compound	symmetry	theory	result	experimental value
Be3PoTe2	Cmc21	Boltzmann equation in r2SCAN+rVV10	wave-like tunneling fraction of the lattice thermal conductivity at 300 K from the Boltzmann transport equation with r2SCAN 0.30 %; ratio of largest to smallest principal lattice thermal conductivity at 300 K from the phonon Boltzmann equation at the r²SCAN level 1.22; smallest eigenvalue of the κ_L tensor at 300 K (r2SCAN-BTE) 24.94 W/m-K; average relative linewidth ⟨Γ/ω⟩ at 300 K from the r2SCAN phonon Boltzmann equation 0.32 %; direction-averaged lattice thermal conductivity κ_L at 300 K from dispersion-corrected r2SCAN 27.2 W/m-K	-
CdGa2GeAs4	Pmn21	Boltzmann equation in r2SCAN+rVV10	wave-like tunneling fraction of the lattice thermal conductivity at 300 K from the Boltzmann transport equation with r2SCAN 1.10 %; ratio of largest to smallest principal lattice thermal conductivity at 300 K from the phonon Boltzmann equation at the r²SCAN level 1.06; smallest eigenvalue of the κ_L tensor at 300 K (r2SCAN-BTE) 10.47 W/m-K; average relative linewidth ⟨Γ/ω⟩ at 300 K from the r2SCAN phonon Boltzmann equation 0.83 %; direction-averaged lattice thermal conductivity κ_L at 300 K from dispersion-corrected r2SCAN 10.8 W/m-K	-
DySi3O	P2_1/m, No. 11	Boltzmann equation in r2SCAN+rVV10	wave-like tunneling fraction of the lattice thermal conductivity at 300 K from the Boltzmann transport equation with r2SCAN 2.42 %; ratio of the largest to the smallest principal lattice thermal conductivity at 300 K in r2SCAN with van der Waals interactions 8.3; κ_lat along the lowest-conductivity axis (T = 300 K, r2SCAN+rVV10) 2.29 W/m-K; r2SCAN+vdW average phonon linewidth-to-frequency ratio at 300 K 0.8 %; mean κ_lat at T = 300 K obtained by solving the phonon Boltzmann equation with r2SCAN force constants 10.66 W/m-K	-
BePt4S5	P4_2/m, No. 84	Boltzmann equation in r2SCAN	wave-like tunneling fraction of the lattice thermal conductivity at 300 K from the Boltzmann transport equation with r2SCAN 1.00 %; ratio of largest to smallest principal lattice thermal conductivity at 300 K from the phonon Boltzmann equation at the r²SCAN level 1.38; smallest eigenvalue of the κ_L tensor at 300 K (r2SCAN-BTE) 16.16 W/m-K; average relative linewidth ⟨Γ/ω⟩ at 300 K from the r2SCAN phonon Boltzmann equation 1.10 %; κ_l,avg at T = 300 K (r²SCAN) 20.2 W/m-K	-
MgSc2O4	Fd-3m, No. 227	Boltzmann equation in r2SCAN	wave-like tunneling fraction of the lattice thermal conductivity at 300 K from the Boltzmann transport equation with r2SCAN 3.08 %; ratio of largest to smallest principal lattice thermal conductivity at 300 K from the phonon Boltzmann equation at the r²SCAN level 1.00; smallest eigenvalue of the κ_L tensor at 300 K (r2SCAN-BTE) 23.13 W/m-K; average relative linewidth ⟨Γ/ω⟩ at 300 K from the r2SCAN phonon Boltzmann equation 1.13 %; mean κ_lat at T = 300 K obtained by solving the phonon Boltzmann equation with r2SCAN force constants 23.13 W/m-K	-
orthorhombic ZnSb	Pbca, No. 61	Boltzmann equation in r2SCAN	wave-like tunneling fraction of the lattice thermal conductivity at 300 K from the Boltzmann transport equation with r2SCAN 6.00 %; ratio of largest to smallest principal lattice thermal conductivity at 300 K from the phonon Boltzmann equation at the r²SCAN level 1.25; smallest eigenvalue of the κ_L tensor at 300 K (r2SCAN-BTE) 2.20 W/m-K; average relative linewidth ⟨Γ/ω⟩ at 300 K from the r2SCAN phonon Boltzmann equation 4.60 %; κ_l,avg at T = 300 K (r²SCAN) 2.55 W/m-K	thermal conductivity = 1.6 W/(m K) (thermoelectric material)
monoclinic AlNbO4	-	Boltzmann equation in r2SCAN	wave-like tunneling fraction of the lattice thermal conductivity at 300 K from the Boltzmann transport equation with r2SCAN 2.35 %; ratio of largest to smallest principal lattice thermal conductivity at 300 K from the phonon Boltzmann equation at the r²SCAN level 1.44; smallest eigenvalue of the κ_L tensor at 300 K (r2SCAN-BTE) 14.72 W/m-K; average relative linewidth ⟨Γ/ω⟩ at 300 K from the r2SCAN phonon Boltzmann equation 1.32 %; mean κ_lat at T = 300 K obtained by solving the phonon Boltzmann equation with r2SCAN force constants 17.06 W/m-K	thermal conductivity = 2 W/(m K) (polycrystal, 90.6% dense, 298 K, laser flash with DSC heat capacity)
Bi2AsS2	C2/m, No. 12	Boltzmann equation in r2SCAN+rVV10	wave-like tunneling fraction of the lattice thermal conductivity at 300 K from the Boltzmann transport equation with r2SCAN 5.60 %; ratio of largest to smallest principal lattice thermal conductivity at 300 K from the phonon Boltzmann equation at the r²SCAN level 2.96; smallest eigenvalue of the κ_L tensor at 300 K (r2SCAN-BTE) 1.18 W/m-K; average relative linewidth ⟨Γ/ω⟩ at 300 K from the r2SCAN phonon Boltzmann equation 3.15 %; mean κ_lat at T = 300 K obtained by solving the phonon Boltzmann equation with r2SCAN force constants 2.01 W/m-K	-